DFT results

formula & symmetry & case & method & remark & result & measured \\
\hline
Ba3NiTa2O9 (barium nickel tantalate) & #164 & - & hybrid DFT (HSE06) & - & ε_inf 4.32 & - \\
θ-copper dialuminide & - & - & vdW-DF-cx & - & C33 198 GPa; C44 25.8 GPa; C66 49.7 GPa & - \\
gurimite (barium orthovanadate) & - & - & DFT-PBEsol & - & highest zone-centre mode frequency (LO/TO splitting included) 922 cm^-1 & - \\
perovskite europium manganite & - & - & hybrid DFT (HSE06) & - & bulk modulus B0 156 GPa & bulk modulus 170 GPa (orthorhombic perovskite, 300 K, synchrotron powder XRD in diamond anvil cell) \\
antifluorite dipotassium telluride & - & - & MS2 & - & cell parameter a 8.159 Å & a = 8.152 Å (antifluorite) \\
CsB3O5 (caesium triborate) & #19 & - & r²SCAN+D3 & - & ΔEf -2.6 eV atom⁻¹ & - \\
RbFeMo2O8 (rubidium iron molybdate) & #164 & - & hybrid DFT (HSE06) & - & Fe spin magnetic moment ms 4.09 μ_B & RbFeMo2O8 (P-3): ordered moment 3.9 μB (for Fe) \\
EuPd2Si2 & I4/mmm & - & DFT-PBEsol & - & atomic volume 17 Å^3/atom & - \\
HgGdCsSe3 & #63 & - & DFT (r2SCAN) & - & ΔEf -1.4 eV atom⁻¹ & - \\
L12 Pd3Y & #221 & - & BEEF-vdW & - & cell parameter a 4.162 Å & a = 4.061 Å (diffraction) \\
cubic sodium chlorate & - & - & vdW-DF2 & - & calculated band-gap energy 5.2 eV & - \\
lacunar spinel GaV4Se8 & F-43m & - & r²SCANh & - & calculated min. direct gap 1.04 eV & band gap 0.17 eV (cubic lacunar spinel, single crystal, 300 K, infrared reflectivity) \\
BaGd2ZnO5 & Pnma & - & HSEsol & in its own antiferromagnetic order & net spin moment 0.0 μB/atom & - \\
chalcostibite copper antimony disulphide & - & - & PBE0 & without LO-TO splitting & top zone-centre optical mode 352 cm^-1 & CuSbS2 (orthorhombic chalcostibite, Pnma): highest zone-centre phonon 332 cm⁻¹ (film, Raman spectroscopy) \\
Ba & Im-3m & - & vdW-DF3-opt2 & - & cell parameter a 4.892 Å & a = 5.013 Å (bcc, 299 K) \\
UN (uranium mononitride) & #225 & - & r²SCAN+rVV10 & - & atomic volume 15 Å^3/atom & volume 14.62 Å³/atom (diffraction) \\
Na2MoO4 (disodium molybdate) & #227 & - & DFT (r2SCAN) & - & atomic volume 13 Å^3/atom & volume 13.50 Å³/atom (298 K, diffraction) \\
TaPt3 & P21/m & - & BEEF-vdW, with its ensemble's spread & - & ΔEf -0.7 eV atom⁻¹ & - \\
Ba2ZnV2O8 & P21/c & on the r2SCAN structure & DD-RSH-CAM with spin-orbit coupling & - & calculated min. direct gap 7.10 eV & - \\
Sb5O7I & P21/c & - & revPBE & it relaxed far from the starting structure & atomic volume 25 Å^3/atom & volume 19.20 Å³/atom (diffraction) \\
thenardite (Na2SO4) & Fddd & - & RPBE & - & atomic volume 14 Å^3/atom & volume 12.67 Å³/atom (diffraction) \\
Au2Tm & #139 & - & LAK & - & cell parameter a 3.743 Å; cell length c 9.132 Å & a = 3.644, c = 8.896 Å (diffraction) \\
PdAg2O2 & #71 & - & rev-vdW-DF2 & - & cell parameter a 3.013 Å; unit cell dimension b 4.554 Å; cell length c 10.002 Å & a = 3.008, b = 4.555, c = 9.898 Å (diffraction, on the paper's own axes) \\
CaC2 (calcium acetylide) & #139 & - & DFT-PBEsol & - & cell parameter a 3.819 Å; cell length c 6.335 Å & a = 3.87, c = 6.37 Å (C11, CaC2 type, form stable below 480 C) \\
wolframite-type MgWO4 & P2/c & - & RPBE & - & polycrystalline shear modulus G 43.1 GPa; isotropic Young's modulus 115 GPa; isotropic Poisson ratio ν 0.337; C11 196 GPa; C12 69.8 GPa; C13 81.5 GPa & - \\
powellite (calcium molybdenum oxide) & - & - & HSEsol & - & ΔEf -2.6 eV atom⁻¹ & formation enthalpy -369.5 kcal/mol (298 K) \\
xenotime thulium orthophosphate & - & - & RPBE & - & ΔEf -2.8 eV atom⁻¹ & formation enthalpy -1965 kJ/mol (powder, 298.15 K, oxide-melt solution calorimetry) \\
InCdCsTe3 & #15 & on the r2SCAN+rVV10 structure & PBE0 & - & calculated min. direct gap 2.75 eV & band gap 1.78 eV (monoclinic) \\
LiLuF4 (LuLF) & #88 & - & rev-vdW-DF2 & - & bulk modulus B0 87 GPa & bulk modulus 85 GPa (scheelite, 298 K, Birch-Murnaghan fit, synchrotron powder XRD) \\
Mn7SiO12 & #142 & - & PBE+U & - & cell parameter a 9.604 Å; cell length c 19.027 Å & a = 9.44, c = 18.76 Å (braunite) \\
B2 iron monoaluminide & - & - & vdW-DF-cx & - & polycrystalline shear modulus G 107 GPa; isotropic Young's modulus 270 GPa; isotropic Poisson ratio ν 0.260; C11 275 GPa; C12 144 GPa; C13 144 GPa & Young's modulus 261 GPa (B2) \\
cubic Mo4GaS8 & - & - & OFR2 & - & cell parameter a 9.724 Å & a = 9.73 Å (single crystal, X-ray diffraction) \\